Simulation summary

PET-OMat-S (machine-learned potential) predicts that CdSiBi2 [I-42d] (uniaxial strain ∥ [100]: +2%) has an energy relative to the unstrained cell of 1.000 meV/atom and a uniaxial stress, positive in tension of 0.471 GPa. DSH gives PdKCsGe2 [P-6m2] a calculated band gap of 1.1 eV. r2SCAN predicts that Ir2TaMg [Pmmm] has a volume of 16 Å³ per atom. PET-OMat-S (machine-learned potential) predicts that AgSbS [Pnma] has a formation energy of -0.1 eV per atom. MACE-MPA-0 (machine-learned potential) predicts that YCoZnAl2 [I4mm] (remark: doubtful: it relaxed to a cell whose proportions differ from the given one's by over 8%) has an elastic constant C44 of 51.16 GPa, a Poisson's ratio (Hill average) of 0.330, a longitudinal speed of sound in a polycrystal of 5.083 km/s, a transverse speed of sound in a polycrystal of 2.562 km/s and an elastic Debye temperature of 329.6 K. rVV10 predicts that GeAs2Te4 [R-3m] (-1.2% uniaxial strain along [1-100]) has an energy relative to the unstrained cell of 0.853 meV/atom and a uniaxial stress, positive in tension of -0.777 GPa. evGW0@PBEsol gives TiAl2MgO6 [R3] a calculated smallest direct gap of 6.767 eV. PET-OMat-S+D3(BJ) (machine-learned potential) predicts that ZrSe2I2 [C2/m] has a volume of 31 Å³ per atom. RPA@PBEsol predicts that InFe [Pm-3m] (remark: doubtful: it includes the strain energy of another functional's geometry) has a formation energy of 0.2 eV per atom. vdW-DF2 predicts that sudovikovite (platinum(IV) selenide) (uniaxially strained by +1.5% along [11-20], zero transverse strain) (remark: without LO-TO splitting) has a highest zone-center phonon of 196 cm⁻¹. ωB97X predicts that dirubidium oxide (Rb2O) [P42/mnm] has a volume of 30 Å³ per atom. As measured, Rb2O (Fm-3m) has a volume of 25.52 Å³/atom (diffraction). LDA predicts that zirconium(IV) telluride (ZrTe2) [R-3m] (at 4.5 GPa) (remark: without LO-TO splitting) has a highest zone-center phonon of 238 cm⁻¹. PBEsol gives Ge3Pb5 [R3m] a lowest optical phonon at the zone centre (negative if imaginary) of 13.54 cm⁻¹. PBEsol gives RhYC2 [Amm2] (uniaxial strain ∥ [010]: -2%) a volume of 13 Å³ per atom. SCAN predicts that CdTlFCl2 [P21/m] (remark: doubtful: it includes the strain energy of another functional's geometry) has a formation energy of -1.6 eV per atom. AFQMC gives zinc-blende ZnS [F-43m] a volume of 20 Å³ per atom. As measured, it has a volume of 19.09 Å³/atom (diffraction).